Computed values

Task: estimate the r2SCAN result for Ta3Si2 in P4/mbm, No. 127.
Answer: volume 15.6 Å³/atom

Q: What does r2SCAN+DMFT at 600 K with a fixed double counting, paramagnetic give for TiGe in Pnma?
A: The paramagnet's gap by DMFT is 0.0 eV, the mass enhancement by DMFT is 1.17, the electronic heat capacity coefficient γ by DMFT, per formula unit is 1.1 mJ/(mol K²), the largest instantaneous local moment along one axis by DMFT is 1.61 μB and the paramagnet's largest lasting local moment along one axis by DMFT is 0.06 μB.

Q: What does r2SCAN give for LiCu4Se4 in P-3m1, No. 164 (spin polarization neglected)?
A: The energy of formation is -0.38 eV/atom.

Q: What does r2SCAN give for SrIr2Ge2 in I4/mmm?
A: The density is 10.77 g/cm³, the energy above competing phases is -96 meV/atom, the cohesive energy is 5.48 eV/atom and the states at Fermi level is 0.23 per eV per atom.

Q: What does r2SCAN with spin-orbit coupling give for Sc2GaAs in Cmcm, No. 63?
A: The inversion energy by r2SCAN (negative if inverted) is -1.90 eV.

Task: estimate the r2SCAN+rVV10 result for K2SnAs2Se6 in P-3, No. 147.
Answer: net moment 0.00 μB/atom

Q: What does the RPA on the volume (on r2SCAN's orbitals) give for Hf3ZnO in Cmcm, No. 63?
A: The volume by the RPA is 16.04 Å³ per atom.

Task: estimate the r2SCAN+U result for perovskite TlCrO3.
Answer: largest atomic moment 2.41 μB, magnetisation 0.00 T and lead of parallel spins over the best other order -21 meV per magnetic atom
Experimentally, it has an ordered moment of 2.46 μB (for Cr, at 1.5 K, by neutron diffraction, on a polycrystal).

Q: What does r2SCAN give for the (111) pyrochlore Y2Ti2O7 surface (remark: may be polar)?
A: The surface energy is 1.45 J/m2.

Task: estimate the r2SCAN+rVV10 result for Nd2MoTe4O14 in P-1, No. 2.
Answer: shear modulus 26 GPa and Young's modulus 65 GPa

Task: estimate the r2SCAN result for BaLaSn in I4/mmm, No. 139.
Answer: bulk modulus 30 GPa

Q: What does r2SCAN give for Fe3Co4Ga in P4/mmm?
A: The volume is 11.5 Å³/atom.

Task: estimate the r2SCAN result for CaTeO3 in P21, No. 4.
Answer: volume 17.2 Å³/atom
In the lab, it shows a volume of 17.48 Å³/atom (diffraction).

Task: estimate the evGW0 from r2SCAN result for CH4O2N2 in P212121.
Answer: least direct gap by evGW0 9.42 eV

Q: What does PBEsol+DMFT at 600 K give for ZnRuO4 in P2/c, No. 13 (double counting: following, bands: pbesol, kelvin: 600)?
A: The magnetic ions' share of the states at the poorer edge of the gap by DMFT, taken as 0 if there is no gap or a wide band sets it is 0.00 %.

Q: What does r2SCAN give for Y12MgCo5 in Immm?
A: The net moment is 0.00 μB/atom.

Task: estimate the r2SCAN result for CaB2C6 in Fmm2, No. 42.
Answer: bulk modulus 138 GPa

Task: estimate the r2SCAN result for CuBSeS in I212121, No. 24.
Answer: density 4.99 g/cm³, energy above competing phases 37 meV/atom and cohesive energy 4.20 eV/atom

Q: What does r2SCAN give for Li2Ta4O11 in R-3c?
A: The density is 7.43 g/cm³, the energy above competing phases is 31 meV/atom and the cohesive energy is 6.88 eV/atom.

Task: estimate the r2SCAN+rVV10 result for CaCuAs in P63/mmc, No. 194.
Answer: energy of formation -0.95 eV/atom

Task: estimate the r2SCAN result for TiPd2Al3 in P4/mmm, No. 123.
Answer: shear modulus 66 GPa and Young's modulus 174 GPa

Task: estimate the HSE06+D3 result for POBr2F in Pnma.
Answer: computed least direct gap 5.48 eV, density 2.94 g/cm³ and energy above competing phases 27 meV/atom

Task: estimate the r2SCAN+U result for alpha-Sr2Cu(BO3)2 (remark: the magnetic order is undecided).
Answer: net moment 0.09 μB/atom

Task: estimate the r2SCAN+U result for the (10-11) Mg2MnF6 surface in P-31m, No. 162.
Answer: ionization energy 7.03 eV

Q: What does HSE06 give for AcBi3S6 in P21/m?
A: The computed band gap is 2.04 eV.

Q: What does r2SCAN+DMFT at 600 K, paramagnetic give for Mg3NiO4 in I4/mmm, No. 139 (double counting: following, bands: r2scan, kelvin: 600)?
A: The gap of the paramagnet by DMFT is 5.4 eV, the paramagnet's largest lasting local moment along one axis by DMFT is 1.88 μB and the largest instantaneous local moment along one axis by DMFT is 1.91 μB.

Task: estimate the derived from the RPA on the volume (on r2SCAN's orbitals) result for Fe5Ni7 in C2/m.
Answer: density by the RPA 8.32 g/cm³

Q: What does r2SCAN give for LiSCN in Pnma?
A: The volume is 15.1 Å³/atom.

Task: estimate the r2SCAN result for Na2ZnSi2O6 in Fdd2, No. 43.
Answer: bulk modulus 62 GPa

Task: estimate the r2SCAN result for KLiCdO2 in C2/m, No. 12.
Answer: density 4.33 g/cm³, energy above competing phases 7 meV/atom and cohesive energy 3.33 eV/atom

Q: What does r2SCAN give for Li3SeF in Pm-3m?
A: The energy of formation is -2.06 eV/atom.

Q: What does r2SCAN give for cubic BaSnO3 in Pm-3m (no spin)?
A: The density is 7.16 g/cm³ and the cohesive energy is 5.23 eV/atom.
Measurements on BaSnO3 (cubic, Pm-3m) find a density of 7.24 g/cm³ (298 K).